PBEsol gives TiSiO4 (#216) an isotropic shear modulus μ (Hill approximation) of 25.66 GPa, a polycrystalline Young's modulus (Hill) of 71.69 GPa, an elastic stiffness coefficient c11 of 138.6 GPa, an elastic stiffness coefficient c12 of 104.6 GPa and an elastic stiffness coefficient c44 of 33.86 GPa.
PBE+U predicts that Gd6Li23C (#225) has a magnetization M of 1.6 μB per atom.
LDA predicts that 2H-AlN has a volume of 10 Å³ per atom. As measured, it has a volume of 10.43 Å³/atom (diffraction).
PBE+D3(BJ) gives GaInPSb (#156) a volume of 28 Å³ per atom.